Simulation summary

Q: What does SevenNet-l3i5 (machine-learned potential) give for Mo2Ni3Pt3 in R-3m, no. 166 (2 + 2 superlattice)?
A: The V/N is 14.2 A^3/atom.

Task: estimate the DFT-PBEsol result for TiAg in Pmma.
Answer: calculated bandgap 0.00 eV

Task: estimate the rSCAN result for gold in P6/mmm, no. 191.
Answer: calculated bandgap 0.00 eV
When Au (Fm-3m) is measured, the band gap is 0 eV (a metal, no gap).

Q: What does r2SCAN+D3(BJ) give for a 2D slab of GeNi3Te2 (two layers, turned 180°, Te over Te)?
A: The cell length a is 3.900 angstrom, the nearest-neighbor distance averaged over all atoms is 2.458 angstrom, the geometric thickness (center to center of the outermost atoms) is 13.90 angstrom and the distance between the centres of the two layers is 8.766 angstrom.

Task: estimate the PET-OMat-S (machine-learned potential) result for Ti6NiPt in Pm-3 (1 + 1 superlattice).
Answer: arithmetic mean of the Voigt and Reuss shear moduli 51.58 GPa, Hill Young's modulus E_H 137.8 GPa, highest Gamma-point phonon wavenumber of the calculated cell 313.6 cm-1, ν_VRH 0.336, aggregate compressional wave velocity V_P 5.378 km/s and transverse elastic wave velocity in the polycrystal 2.674 km/s

Task: estimate the DFT-PBEsol result for MgZnSn2Sb4 in P2221 (2 + 2 superlattice).
Answer: formation energy per atom -0.05 eV per atom

Q: What does r2SCAN+D3(BJ) give for a 2D slab of HgSe2Sn (two layers, turned 180°, Se over Sn) (remark: doubtful)?
A: The VBM depth below vacuum is 4.23 eV.

Task: estimate the rev-vdW-DF2 result for Ru3As2 in P-3m1.
Answer: DOS within ~0.4 eV of E_F 0.731 states/eV per atom

Q: What does MACE-MPA-0 (machine-learned potential) give for Cs3RbSn4Bi2Sb2 in Pm (2 + 2 superlattice)?
A: The formation energy per atom is -0.31 eV per atom.

Q: What does DFT-PBEsol give for ZnSe in P42/mnm?
A: The formation energy per atom is -0.61 eV per atom.
In the lab, ZnSe (α, F-43m) shows a formation enthalpy of -164.5 kJ/mol (298.15 K, vapour pressure).

Q: What does DFT-HSE06 give for nickel monocarbide in Cmcm, no. 63?
A: The DOS within ~0.4 eV of E_F is 0.271 states/eV per atom.

Task: estimate the DFT-r2SCAN result for YPtSiGe in Amm2 (1 + 1 superlattice).
Answer: DOS within ~0.4 eV of E_F 0.295 states/eV per atom